{"formula": "ordered Hg0.5Zn0.5S(11-20)", "sg": "P3m1", "case": "slab thickness = 3.9 Å", "xc": "HSEsol", "ionization potential (IP) [eV]": 6.8}
{"formula": "zinc-blende InP", "sg": "F-43m", "case": "(110) surface, 12.5 Å film", "xc": "HSE06@PBE", "ionization potential (IP) [eV]": 5.6, "expt.": "ionisation energy = 5.69 eV ((110) face, photoelectric threshold)"}
{"formula": "indium aluminum nitride In2AlN3", "sg": "Imm2", "case": "(010) facet, slab thickness = 20.3 Å", "xc": "revTPSS", "ionization potential (IP) [eV]": 5.0}
{"formula": "phosphorus", "case": "Sb(P) defect in a sheet, 12.5% Sb-doped", "xc": "HSE06@PBE", "remark": "doubtful", "ionization potential (IP) [eV]": 6.4}
{"formula": "ordered Mg0.5Zn0.5O(010)", "sg": "Pmc2_1", "case": "slab thickness = 16.8 Å", "xc": "HSE06@PBE", "ionization potential (IP) [eV]": 6.5}
{"formula": "InCl", "case": "(001) film, about 9 Å thick", "xc": "HSE06", "ionization potential (IP) [eV]": 5.4}
{"formula": "cinnabar mercury telluride(10-10)", "sg": "P3_121", "case": "slab thickness = 9.6 Å", "xc": "PBEsol+D3(BJ)", "ionization potential (IP) [eV]": 4.7, "expt.": "HgTe (F-43m): ionisation energy = 5.5 eV (photoelectric threshold)"}
{"formula": "t-zirconia(100)", "case": "slab thickness = 5.4 Å", "xc": "PBEsol", "ionization potential (IP) [eV]": 4.8}
{"formula": "In2GaP3", "sg": "Imm2", "case": "(010) surface, 12.1 Å film", "xc": "rSCAN", "ionization potential (IP) [eV]": 5.4}
{"formula": "niobium molybdenum tungsten selenide Nb2MoWSe8", "case": "freestanding sheet", "xc": "r2SCAN", "ionization potential (IP) [eV]": 5.6}
{"formula": "B2NP", "sg": "R3m", "case": "(11-20) surface, 8.7 Å film", "xc": "PBEsol", "ionization potential (IP) [eV]": 4.8}
{"formula": "magnesium zinc oxide MgZn2O3", "sg": "Imm2", "case": "(010) facet, slab thickness = 9.8 Å", "xc": "HSE06", "ionization potential (IP) [eV]": 7.1}
{"formula": "ordered Cd0.2Zn0.8Se(100)", "sg": "I-4m2", "case": "slab thickness = 4.1 Å", "xc": "LDA", "ionization potential (IP) [eV]": 5.9}
{"formula": "Zn4SSe2Te", "sg": "P3m1", "case": "(11-20) surface, 4.1 Å film", "xc": "PBEsol", "ionization potential (IP) [eV]": 6.0}
{"formula": "InGa2PAs2(100)", "sg": "I-4m2", "case": "slab thickness = 8.1 Å", "xc": "PBEsol", "ionization potential (IP) [eV]": 4.9}
{"formula": "Ge2N2O(110)", "sg": "Cmc2_1", "case": "slab thickness = 19.7 Å", "xc": "PBEsol", "ionization potential (IP) [eV]": 6.6}
{"formula": "Cd4SSeTe2(010)", "sg": "Cm", "case": "slab thickness = 8.8 Å", "xc": "PBE", "ionization potential (IP) [eV]": 5.5}
{"formula": "In2SbI", "case": "freestanding sheet", "xc": "PBEsol", "remark": "doubtful", "ionization potential (IP) [eV]": 4.5}
{"formula": "ZrSSe", "case": "freestanding sheet", "xc": "PBEsol", "ionization potential (IP) [eV]": 5.8}
{"formula": "Bi2Sb2Te5Se", "case": "freestanding sheet", "xc": "HSE06", "remark": "doubtful", "ionization potential (IP) [eV]": 5.5}
{"formula": "AlB3N4", "case": "sheet", "xc": "PBEsol", "ionization potential (IP) [eV]": 5.7}
{"formula": "ordered GaSe0.5S0.5", "sg": "P3m1", "case": "freestanding sheet, thickness of 2 layers", "xc": "SCAN", "remark": "doubtful", "ionization potential (IP) [eV]": 6.2}
{"formula": "Ga2AlAsSb2(010)", "sg": "Imm2", "case": "slab thickness = 8.6 Å", "xc": "PBE+D3(BJ)", "ionization potential (IP) [eV]": 4.6}
{"formula": "α-titanium nitride bromide", "case": "freestanding sheet, thickness 1 layer", "xc": "PBE+D3(BJ)", "ionization potential (IP) [eV]": 6.2}